Simulation summary

Crystal; Space group; lab value; Functional; Remark; Atomic volume [A^3/atom]
AlBr3; P21/c; volume = 33.86 Å³/atom (diffraction); DFT-PBE; it relaxed far from the starting structure; 47.3